crystal; space group; system; functional; remark; mean atomic volume [Å³/atom]; experiment
TiP-type zirconium monoarsenide; -; biaxial ε∥ = +2.4%, (0001) plane; DFT-PBEsol; -; 20.4; unstrained ZrAs (P63/mmc): volume = 20.16 Å³/atom (diffraction)
hexagonal ReB2; P63/mmc; at 4 GPa; DFT-PBEsol; -; 8.9; ReB2 (P63/mmc) at ambient pressure: volume = 9.08 Å³/atom (diffraction)
B4AsN3; P-43m; -; DFT-r2SCAN; -; 7.7; -
magnesium cadmium selenide (MgCdSe2); R3m; -; DFT (LDA); -; 26.7; -
B2 TiRu; -; biaxial ε∥ = -0.5%, (001) plane; MACE-MPA-0 (machine-learned potential); -; 14.5; unstrained TiRu (Pm-3m): volume = 14.47 Å³/atom (diffraction)
beryllium; P63/mmc; -; DFT-r2SCAN; -; 7.9; volume = 8.11 Å³/atom (diffraction)
indium scandium nitride (InSc2N3); I-4m2; -; DFT-PBE; -; 15.1; -
antifluorite Na2Se; Fm-3m; -; PBE+D3(BJ); -; 25.0; volume = 26.31 Å³/atom (diffraction)
vacancy-ordered double perovskite rubidium hexabromostannate(IV); Fm-3m; -; WC; -; 33.6; -
InBN2; P-4m2; -; PET-OMat-S (machine-learned potential); -; 10.2; -
cadmium germanium nitride; R-3m; -; PBE+D3(BJ); -; 11.3; -
CSi7; I-42m; -; DFT-PBEsol; -; 17.0; -
AsGaN2; P-4m2; -; PET-MAD-S 1.6 (machine-learned potential); doubtful: it relaxed to a cell whose proportions differ from the given one's by over 8%; 12.8; -
yttrium scandium aluminum nitride (YScAlN3); P3m1; -; SevenNet-l3i5 (machine-learned potential); -; 11.6; -
L12 Zr3Al; -; under 2 GPa; DFT (LDA); -; 19.4; Zr3Al (Pm-3m) at ambient pressure: volume = 21.18 Å³/atom (diffraction)
intermetallic LaHg; R-3m; -; DFT-r2SCAN; -; 29.6; LaHg (Pm-3m): volume = 28.25 Å³/atom (diffraction)
intermetallic CuAl; Pm-3m; -; DFT-PBEsol; -; 12.9; CuAl (C2/m): volume = 14.03 Å³/atom (diffraction)
intermetallic CaCd; R-3m; -; PET-OMAD-S (machine-learned potential); -; 26.7; -
lithium scandium sulfide (LiScS2); R-3m; under 8 GPa; DFT-PBEsol; -; 15.6; -
galena (PbS); Fm-3m; -; DFT-PBEsol; -; 25.6; volume = 25.91 Å³/atom (150 K, diffraction)
intermetallic WRu2; I4/mmm; -; DFT-r2SCAN; -; 14.4; -
L12 YIn3; -; biaxial ε∥ = +1.5%, (001) plane; DFT-PBEsol; -; 24.3; unstrained YIn3 (Pm-3m): volume = 24.33 Å³/atom (diffraction)
rock-salt potassium fluoride; -; -; DFT-PBE; -; 19.9; volume = 19.11 Å³/atom (diffraction)
strontium palladium sulfide (Sr2PdS3); Immm; -; TPSS; -; 24.1; -